DFT results

ordered NaCrP<sub>0.25</sub>As<sub>0.75</sub> in Pmm2
functional: PET-OMat-S (machine-learned potential)
bulk modulus: 42 GPa

NaLiSc2Te4 in P4/mmm
functional: PBE
elastic stiffness coefficient c<sub>44</sub>: 19.66 GPa
VRH Poisson's ratio: 0.267
polycrystalline P-wave velocity: 4.019 km s⁻¹
polycrystalline transverse sound velocity: 2.268 km s⁻¹
Debye temperature from elastic constants: 251.6 K

Ag<sub>3</sub>Au in Pmmn, +1.2% uniaxial strain parallel to [010]
functional: PBEsol
near-Fermi-level density of states (DOS, window half-width ≈ 0.2 eV): 0.239 states/eV per atom
uniaxial stress σ (positive in tension): 1.647 GPa

Co<sub>2</sub>LiO<sub>3</sub> in C2/c
functional: MACE-MPA-0 (machine-learned potential)
bulk modulus: 101 GPa

Br<sub>8</sub>Nb<sub>3</sub> in R-3m
functional: PBE+D3(BJ)
a: 7.054 Å
c-axis lattice parameter: 38.53 Å
volumetric mass density: 5.507 g/cm³
⟨d<sub>NN</sub>⟩: 2.619 Å
minimum first-shell coordination distance d<sub>min</sub> of Nb: 2.563 Å
maximum distance from Nb to its first-shell neighbors: 2.863 Å
expt.: a = 7.08, c = 38.975 Å (β), density = 5.404 g/cm³ (β, X-ray density)

SeTeW, two-dimensional (2D) nanosheet
functional: HSE06
calculated E<sub>g</sub> (direct): 1.901 eV

BiSbSeTe2, sheet, +3.2% uniaxial strain in its plane, at right angles to a shortest lattice vector, other dimensions held
functional: RPBE+D3
calculated E<sub>g</sub> (direct): 0.945 eV

Ba<sub>3</sub>HfO<sub>9</sub>Zr<sub>2</sub> in Cmmm
functional: PBEsol
calculated E<sub>g</sub> (direct): 3.423 eV

hcp Cd
functional: PBE
near-Fermi-level density of states (DOS, window half-width ≈ 0.2 eV): 0.223 states/eV per atom
average band velocity magnitude at E<sub>F</sub>: 13.39 10⁵ m/s

MoN<sub>4</sub>Ti<sub>2</sub>Zr in R3m
functional: PET-MAD-S 1.6 (machine-learned potential)
elastic stiffness coefficient c<sub>44</sub>: 178.8 GPa
VRH Poisson's ratio: 0.293
polycrystalline P-wave velocity: 7.666 km s⁻¹
polycrystalline transverse sound velocity: 4.148 km s⁻¹
Debye temperature from elastic constants: 633.9 K

O<sub>6</sub>PbSrZr<sub>2</sub> in Pmm2, +0.8% (010) biaxial strain
functional: PBE
average volume per atom: 14.9 Å^3/atom

O<sub>8</sub>W<sub>3</sub> in Cmmm, -0.75% (001) biaxial strain
functional: PBE
calculated band gap E<sub>g</sub>: 0.00 eV

PSe<sub>2</sub>Te<sub>2</sub>V in P2/m
functional: PBE+D3(BJ)
volumetric mass density: 6.116 g/cm³
⟨d<sub>NN</sub>⟩: 2.545 Å
a: 5.937 Å
unit-cell edge length b: 3.433 Å
c-axis lattice parameter: 6.602 Å
conventional unit-cell parameter β: 92.57 °

open-framework Si (Si24) in Cmcm, -2.25% (001) biaxial strain
functional: GW (G₀W₀@PBE)
calculated E<sub>g</sub> (direct): 1.019 eV
expt.: unstrained Si (Cmcm): smallest direct gap = 1.51 eV (single crystal, optical absorption)

CoCu2Ni in Cm
functional: SevenNet-l3i5 (machine-learned potential)
G<sub>VRH</sub>: 69.31 GPa
modulus of elasticity (Hill average): 186.3 GPa
VRH Poisson's ratio: 0.344
polycrystalline P-wave velocity: 5.686 km s⁻¹
polycrystalline transverse sound velocity: 2.771 km s⁻¹
Debye temperature from elastic constants: 413.6 K

Ru<sub>2</sub>TaTi in Fm-3m
functional: LDA
average volume per atom: 14.6 Å^3/atom

Li5ZrNAs2 in P4/mmm
functional: PBEsol
remark: doubtful: the k-mesh, or the interpolation on it, may be too coarse
near-Fermi-level density of states (DOS, window half-width ≈ 0.2 eV): 0.108 states/eV per atom

MnO<sub>6</sub>Zn<sub>5</sub> in P3m1, -1.5% uniaxial strain parallel to [11-20]
functional: PET-OMat-S (machine-learned potential)
E<sub>strain</sub>: 1.006 meV atom⁻¹
uniaxial stress σ (positive in tension): -1.709 GPa

As<sub>2</sub>Pd<sub>2</sub>Sr in P4/nmm
functional: PBEsol
near-Fermi-level density of states (DOS, window half-width ≈ 0.2 eV): 0.495 states/eV per atom

Bi<sub>3</sub>Y<sub>5</sub> in P6<sub>3</sub>/mcm
functional: PET-OMAD-S (machine-learned potential)
lowest optical-branch frequency at the BZ center (negative for an imaginary mode): 59.12 cm^-1

ordered W<sub>0.5</sub>Mo<sub>0.5</sub>SSe in P3m1
functional: PBE+D3(BJ)
average volume per atom: 18.4 Å^3/atom

L10 AuCu in P4/mmm, +1% (001) biaxial strain
functional: r2SCAN
near-Fermi-level density of states (DOS, window half-width ≈ 0.2 eV): 0.288 states/eV per atom
mean in-plane stress σ<sub>∥</sub> (positive = tensile): 0.544 GPa

TaWN2 in Imm2, +6.75% shear strain between [100] and [001]
functional: PBEsol
near-Fermi-level density of states (DOS, window half-width ≈ 0.2 eV): 0.355 states/eV per atom
average band velocity magnitude at E<sub>F</sub>: 5.323 10⁵ m/s

pyrite-type MgTe<sub>2</sub>, (111)-plane biaxial strain: +3%, cell clamped out of plane
functional: r2SCAN
calculated band gap E<sub>g</sub>: 1.50 eV